Task: estimate the DFT (PBE) result for orthorhombic Pb2AsVO6 (Pmm2, orthorhombic) (lattice fixed to that of Pb2AsTaO6).
Answer: electronic DOS in a window of about ±0.2 eV centered on the Fermi energy 0.186 states/eV per atom, degree of spin polarisation around EF 68.55 % and largest on-site spin moment 0.188 μ_B

Q: What does DFT (PBE) give for orthorhombic Mn2HgS3 (Imm2, orthorhombic) (FM state)?
A: The net magnetization is 1.67 μB per atom.

Task: estimate the DFT-LDA result for trigonal ordered Sn0.25Si0.75 (P3m1, trigonal) (remark: without LO-TO splitting).
Answer: highest optical phonon frequency at Γ 464 cm^-1

Q: What does DFT (PBE) give for HfZrVRe3 (P63mc) (-1.5% biaxial strain in the (0001) plane)?
A: The V/N is 16.9 A^3/atom.

Q: What does r2SCAN meta-GGA give for cubic TiCoBi (F-43m, cubic)?
A: The E_f is -0.29 eV/atom.

Task: estimate the DFT (PBE) result for monoclinic K2Na3Ag3Se4 (Cm, monoclinic) ((001) biaxial strain, ε = -2%) (remark: doubtful).
Answer: hole effective mass (harmonic mean over directions) 0.862 m_e

Q: What does revPBE give for trigonal tellurium (uniaxially strained by +0.8% along [1-100]) (remark: doubtful: the differences between the cells may be largely numerical noise or rounding)?
A: The frequency of the lowest Γ-point optical mode (negative values denote imaginary frequencies) is 69.33 cm^-1.

Q: What does PBE+U give for Cs2NaGdCl6 (Fm-3m)?
A: The V/N is 33.0 A^3/atom.

Q: What does HSE06@PBE give for a 2D slab of PtTe2 (platinum ditelluride)?
A: The IP is 4.94 eV.

Q: What does DFT (PBE) give for Ti3CN2 (P-3m1) (+3% shear strain between [0001] and [11-20])?
A: The ⟨dNN⟩ is 2.105 angstrom, the shortest C–X distance (X in the first shell) is 2.114 angstrom and the maximum distance from C to its first-shell neighbors is 2.151 angstrom.

In experiments on IrSi (Pnma) at ambient pressure, the volume is 13.99 Å³/atom (diffraction).
Task: estimate the MACE-MPA-0 (machine-learned potential) result for orthorhombic iridium monosilicide (at 2.5 GPa).
Answer: V/N 14.2 A^3/atom

Task: estimate the r2SCAN meta-GGA result for tetragonal Sr2IrO4 (distrontium iridium tetroxide) (I4/mmm, tetragonal).
Answer: electronic DOS in a window of about ±0.2 eV centered on the Fermi energy 0.492 states/eV per atom

Task: estimate the DFT (PBEsol) result for ScInGa2O6 (R3).
Answer: cell length a 5.192 angstrom, c 14.04 angstrom, theoretical density 6.008 g/cm3 and ⟨dNN⟩ 1.977 angstrom

Task: estimate the DFT-LDA result for monoclinic ordered SnS1.5Se0.5 (Pm, monoclinic) ((100) biaxial strain, ε = +1%) (remark: doubtful).
Answer: electron band mass 0.31 m_e

Q: What does rev-vdW-DF2 give for 1T-tantalum diselenide?
A: The electronic DOS in a window of about ±0.2 eV centered on the Fermi energy is 0.515 states/eV per atom and the average vF is 5.316 10⁵ m/s.

Experimentally, Ba2ScTaO6 (Fm-3m) has a band gap of 4.66 eV (powder, diffuse reflectance).
Q: What does B3LYP give for orthorhombic Ba2ScTaO6 (Pmm2, orthorhombic)?
A: The calculated minimum direct band gap is 2.941 eV.

Q: What does DFT-LDA give for orthorhombic Pt3Ge3BC (Amm2, orthorhombic) (remark: doubtful)?
A: The electronic DOS in a window of about ±0.2 eV centered on the Fermi energy is 0.363 states/eV per atom.

Q: What does TPSS give for rhombohedral ordered K0.5Li0.5NbO3 (R32, rhombohedral) (remark: doubtful: it includes the strain energy of another functional's geometry)?
A: The E_f is -2.50 eV/atom.

Q: What does DFT-LDA give for monoclinic ordered Ga0.5Al0.5As0.75Sb0.25 (Pm, monoclinic)?
A: The transverse elastic wave velocity in the polycrystal is 2.941 km s⁻¹ and the Debye temperature (elastic) is 338.8 K.

Task: estimate the DFT (PBEsol) result for tetragonal Ru4Pt2NiAl7 (P4mm, tetragonal) (uniaxially strained by -1.2% along [110]).
Answer: electronic DOS in a window of about ±0.4 eV centered on the Fermi energy 0.448 states/eV per atom, strain-induced change in total energy 1.812 meV per atom and longitudinal stress in uniaxial tension (+) or compression (−) -3.638 GPa

Q: What does GFN1-xTB (tight binding) give for Al4SbP3 (P-43m)?
A: The arithmetic mean of the Voigt and Reuss shear moduli is 31.15 GPa, the Young's modulus (Voigt–Reuss–Hill average) is 81.74 GPa, the elastic stiffness c11 is 100.5 GPa, the elastic stiffness c12 is 58.57 GPa, the elastic stiffness c44 is 40.63 GPa and the Poisson's ratio (Hill) is 0.312.

Q: What does DFT (PBEsol) give for a sheet of InS?
A: The IP is 6.41 eV.

Experimentally, Y2O3 (cubic, Ia-3) has a formation enthalpy of -455.4 kcal/mol (298 K).
Task: estimate the DFT (PBE) result for hexagonal Y2O3 (yttrium oxide) (P6/mmm, hexagonal) (input structure in space group P-62m).
Answer: E_f -3.40 eV/atom

Task: estimate the rVV10 result for PbSrTi2O6 (P4mm).
Answer: calculated minimum direct band gap 2.350 eV